Within DFT-r2SCAN, rhombohedral TlAuP2(11-20) surface [R3m, No. 160] (slab thickness = 4.0 Å) is found to have a DOS within ~0.2 eV of EF of 0.463 states/eV per atom.
tetragonal Ag2NiSn [P4/nmm, No. 129] was studied in DFT-PBE, where its DOS within ~0.2 eV of EF equals 0.434 states/eV per atom.
Within DFT-PBE, cubic BaHg(110) surface [Pm-3m, No. 221] (slab thickness = 8.7 Å) is found to have a DOS within ~0.2 eV of EF of 0.877 states/eV per atom.
Within DFT-PBEsol, orthorhombic palladium monosilicide is found to have a DOS within ~0.2 eV of EF of 0.276 states/eV per atom.
Within RPBE, rock-salt tantalum(IV) carbide(001) surface [Fm-3m, No. 225] (slab thickness = 4.5 Å) is found to have a DOS within ~0.2 eV of EF of 0.358 states/eV per atom.
Pd3Li [Pm-3m] was studied in DFT (LDA), where its DOS within ~0.2 eV of EF equals 0.966 states/eV per atom and its mean carrier speed at the Fermi energy equals 3.101 10⁵ m/s.
trigonal zirconium(IV) telluride [P-3m1, No. 164] was studied in LDA (VWN), where its DOS within ~0.2 eV of EF equals 0.343 states/eV per atom and its mean carrier speed at the Fermi energy equals 5.347 10⁵ m/s.
tetragonal BaPtSi3(100) surface [I4mm, No. 107] (slab thickness = 8.8 Å) was studied in DFT-PBEsol (remark: doubtful), where its DOS within ~0.2 eV of EF equals 0.384 states/eV per atom.
The (11-20) surface of Ba2PtAuAs2 [P-6m2] (8.9 Å film) was studied in DFT-PBE, where its DOS within ~0.2 eV of EF equals 0.605 states/eV per atom.
Within WC, a (001) thin film of titanium(IV) carbide (approximately 9 Å thick, with Zr on the outermost Ti sites) is found to have a DOS within ~0.2 eV of EF of 0.210 states/eV per atom.
Within DFT-r2SCAN, the (100) surface of CrAs [Pnma] (11.2 Å film) (remark: doubtful: the cells may differ in a second way, such as a distortion that only some of them made, so their differences needn't come from the stated change) is found to have a DOS within ~0.2 eV of EF of 0.466 states/eV per atom, a spin polarization near the Fermi level of 33.93 % and a maximum site-projected spin moment of 3.561 μ_B.
Within DFT-PBEsol, beta-iron monoboride is found to have a DOS within ~0.2 eV of EF of 0.784 states/eV per atom, a spin polarization near the Fermi level of -75.39 % and a maximum site-projected spin moment of 1.183 μ_B. Experimentally, it has an ordered moment of 1.1 μB (for Fe, 4 K, magnetisation).
Within DFT (LDA), D019 Ti3In(0001) surface (slab thickness = 9.5 Å) is found to have a DOS within ~0.2 eV of EF of 1.692 states/eV per atom.
Within DFT-PBE, fluorite-type PtSn2(111) surface (slab thickness = 11.2 Å) is found to have a DOS within ~0.2 eV of EF of 0.413 states/eV per atom.
monoclinic Cu3Al2 [C2/m, No. 12] was studied in WC, where its DOS within ~0.2 eV of EF equals 0.200 states/eV per atom.
Within DFT-PBE, monoclinic ScTaGa2Si2(100) surface [C2, No. 5] (slab thickness = 6.7 Å) (remark: doubtful: the cell's symmetry or starting geometry may have kept it from a lower structure) is found to have a DOS within ~0.2 eV of EF of 0.668 states/eV per atom.
orthorhombic Co2NiSi6 [Immm, No. 71] was studied in DFT-PBEsol, where its DOS within ~0.2 eV of EF equals 0.208 states/eV per atom.
orthorhombic Hf3O8(010) surface [Cmmm, No. 65] (slab thickness = 11.2 Å) was studied in DFT-PBE, where its DOS within ~0.2 eV of EF equals 1.217 states/eV per atom.
Within DFT-r2SCAN, B20 nickel monosilicide is found to have a DOS within ~0.2 eV of EF of 0.308 states/eV per atom.
A (110) thin film of AlRu (thickness ≈ 8 Å) was studied in DFT-PBE, where its DOS within ~0.2 eV of EF equals 0.863 states/eV per atom.
The (110) face of gupeiite (triiron silicide) (slab thickness = 5.9 Å) was studied in DFT-PBEsol, where its DOS within ~0.2 eV of EF equals 0.914 states/eV per atom, its spin polarization near the Fermi level equals -36.15 % and its maximum site-projected spin moment equals 2.545 μ_B.
The (100) surface of InSb [Imm2] (11.2 Å film) was studied in DFT-PBE (remark: doubtful), where its DOS within ~0.2 eV of EF equals 0.436 states/eV per atom.
Within PBE+D3(BJ), tetragonal Na2Zn(101) surface [I4/mcm, No. 140] (slab thickness = 4.5 Å) is found to have a DOS within ~0.2 eV of EF of 0.440 states/eV per atom.
α-titanium was studied in MS2, where its DOS within ~0.2 eV of EF equals 0.876 states/eV per atom.